Calculated properties

RbGeH3 (P21/m) / G0W0 from r2SCAN / offset of the lowest direct bandgap above the fundamental bandgap in one-shot GW before excitonic corrections 0.09 eV
magnesium manganese tungsten bromide MgMnWBr7 (#13) / r2SCAN+U+rVV10 / ρ_calc 4.25 g/cm³ / energy above the convex hull of competing phases 28 meV/atom
CsNaMn2As2 (P4mm) / r2SCAN / ρ_calc 4.28 g/cm³ / energy above the convex hull of competing phases 23 meV/atom / cohesion energy 2.97 eV atom⁻¹
Li2SnSe3 (P6322) / r2SCAN+rVV10 / computed VBM–CBM gap 0.00 eV
cesium hexafluoroniobate (#148) / r2SCAN / ρ_calc 3.90 g/cm³ / cohesion energy 4.98 eV atom⁻¹
Sr2Zn2O7B2 (#147) / r2SCAN+rVV10 / E_form -2.34 eV atom⁻¹
BaGe7P12 (#148) / r2SCAN+rVV10 / E_form -0.23 eV atom⁻¹
cesium hexachlorocerate(IV) (#164) / r2SCAN+rVV10 / volume per atom 31.7 Å³ per atom; vs lab value: volume 32.48 Å³/atom (diffraction)
HgTl2GeTe4 (#121) / Slack's formula on r2SCAN+rVV10's elastic constants / lattice thermal conductivity at 300 K from the Slack model 1.0 W/m-K
GaGeSe (#166) / HSE06 / computed direct gap E_g^dir 1.02 eV
Tc2OsCrSr4O12 (#83) / r2SCAN+U / computed direct gap E_g^dir 1.02 eV
monoclinic lithium carbonate / HSE06 / computed direct gap E_g^dir 7.43 eV / ρ_calc 2.09 g/cm³ / energy above the convex hull of competing phases -235 meV/atom; vs lab value: optical gap 7.5 eV (roughly, between 7.1 and 7.6 eV by the onset's assumed shape, at 295 K, by reflection electron energy loss spectroscopy), density 2.11 g/cm³ (273 K)
thallium strontium bromide Tl3SrBr5 (#19) / HSE06 / computed VBM–CBM gap 4.03 eV
TcRb2OF4 (#63) / r2SCAN / ρ_calc 3.93 g/cm³ / cohesion energy 4.38 eV atom⁻¹
Cd2MnSr2As2O2 (#139) / r2SCAN / energy difference ΔE = E(AFM) − E(FM) with both states in the same structure -29.0 meV per magnetic atom / change in ferromagnetic stabilization energy per 1% increase in volume 0.04 meV per magnetic atom / volume change on going from antiparallel to parallel spin order 0.01 % / ferromagnetic moment size normalised to that in the antiparallel configuration 1.01 / absolute change in E_AFM − E_FM at ΔV/V = +1% 0.04 meV per magnetic atom / abs(ΔV/V) required for degeneracy of the parallel and antiparallel spin configurations 594.2 %
CePt5Pb intermetallic (#148) / r2SCAN / E_form -0.66 eV atom⁻¹
LaAuAl intermetallic (#194) / r2SCAN / volume per atom 24.1 Å³ per atom
calcium hafnium nickel silicide CaHfNi4Si4 (#123) / r2SCAN / shear modulus 69.2 GPa / Young's modulus of elasticity 179 GPa
CdAu2SiTe4 (I-4) / HSE06 / computed direct gap E_g^dir 0.56 eV
manganese technetium iodide MnTcI6 (#149) / r2SCAN+U+rVV10 / E_form -0.46 eV atom⁻¹
iron palladium fluoride FePdF6 (#2) / r2SCAN+U / maximum magnetic moment on an individual atom 4.06 μB / net magnetization 0.11 T / energy advantage of parallel spin alignment over the best alternative arrangement -86 meV per magnetic atom
BaSrCo2O5 (P4/mbm) / r2SCAN+U / magnetic moment 0.00 Bohr magnetons per atom
Np2Zr3Si4 (P21/c) / r2SCAN / magnetic moment 0.00 Bohr magnetons per atom
Sc2Os3Si (P63/mmc) / r2SCAN / maximum magnetic moment on an individual atom 0.47 μB / net magnetization 0.18 T / unsigned degree of spin polarisation at E_F 26 % / energy advantage of parallel spin alignment over the best alternative arrangement 3 meV per magnetic atom
CsNbCl6 (F-43m) / r2SCAN / volume per atom 34.7 Å³ per atom
barium cadmium hydride BaCdH4 (#121) / r2SCAN / ρ_calc 4.00 g/cm³ / cohesion energy 2.36 eV atom⁻¹
strontium copper fluoride Sr5Cu2F12 (#21) / HSE06 / computed VBM–CBM gap 2.92 eV
lanthanum europium silicide LaEuSi4 (#119) / r2SCAN / volume per atom 21.4 Å³ per atom
rhombohedral potassium niobate / r2SCAN / E_form -2.78 eV atom⁻¹; vs lab value: KNbO3 (orthorhombic perovskite, Amm2): formation enthalpy -1336 kJ/mol (powder, 298 K, oxide melt solution calorimetry with thermochemical cycle)
artroeite (PbAlO2H2F3) / HSE06 / computed direct gap E_g^dir 6.13 eV
calcium cobalt aluminum oxide Ca2CoAlO5 (#5) / r2SCAN (remark: the magnetic order is undecided) / magnetic moment 0.22 Bohr magnetons per atom
2H-barium manganite (#194) / PBE+U / maximum magnetic moment on an individual atom 2.64 μB / net magnetization 0.00 T / energy advantage of parallel spin alignment over the best alternative arrangement -73 meV per magnetic atom; vs lab value: ordered moment 1.31 μB (for Mn, 1.7 K, neutron powder diffraction)